First-principles data

At the r2SCAN+rVV10 level, ScLaNi4 (space group F-43m) shows a density of states within about 0.2 eV of the Fermi level of 0.470 states/eV per atom.
According to MACE-MPA-0 (machine-learned potential), H2PbRb (space group C2) has an energy of formation of -0.05 eV per atom.
At the r2SCAN+rVV10 level, CdHg3MgO5 (space group P1) shows a mean electron mass of 0.33 electron masses.
Experiment gives TeZn (F-43m) a volume of 28.08 Å³/atom (diffraction). At the Stillinger-Weber (force field) level, TeZn (space group I4/m) shows a volume of 37.7 Å³ per atom.
At the HISS level, LiScSe4Zn2 (space group I-42m) shows a volume of 24.3 Å³ per atom.
According to PBEsol+DMFT, HfN3TiZr (space group Imm2) has a calculated band gap of 0.00 eV.
At the HSE06 hybrid DFT level, AuHfZr2 (space group P4/mmm) shows a density of states within about 0.2 eV of the Fermi level of 0.568 states/eV per atom, a mean Fermi velocity of 3.337 10⁵ m/s, a shear modulus (Hill average) of 54.87 GPa, a Young's modulus (Hill average) of 142.1 GPa, an elastic constant C11 of 195.9 GPa and an elastic constant C12 of 55.09 GPa.
At the GGA-PBEsol level, ordered Sc0.8Ga0.2N (space group Immm) shows an energy of formation of -1.65 eV per atom.
According to AM05, LiPtSnY (space group F-43m) has an energy of formation of -0.94 eV per atom.
According to M08-HX, Ba3STe2 (space group P-3m1) has a calculated band gap of 4.18 eV.
According to r2SCAN meta-GGA, Cd4SeTe4Zn (space group I-4m2) (biaxial ε∥ = -2.25%, (001) plane) (remark: without LO-TO splitting) has a top optical phonon of 190 cm⁻¹.
According to BEEF-vdW, Pt3Ru2 (space group R-3m) (biaxial ε∥ = +0.8%, (0001) plane) has a volume of 15.3 Å³ per atom.
According to r2SCAN meta-GGA, Ti4V (space group I4/m) has a lowest optical phonon at the zone centre (negative if imaginary) of -77.64 cm⁻¹.
At the r2SCAN meta-GGA level, Al3CuNi2 (space group Cmmm) shows a lowest optical phonon at the zone centre (negative if imaginary) of 86.75 cm⁻¹.
At the GGA-PBEsol level, BaO3Zn2 (space group Immm) shows an elastic Debye temperature of 403.7 K and a hole mass (harmonic mean over directions) of 0.903 m_e.
At the GGA-PBEsol level, BiK2Li4Sb (space group Pmm2) (-2.25% axial strain in the [001] direction) shows a calculated band gap of 0.62 eV.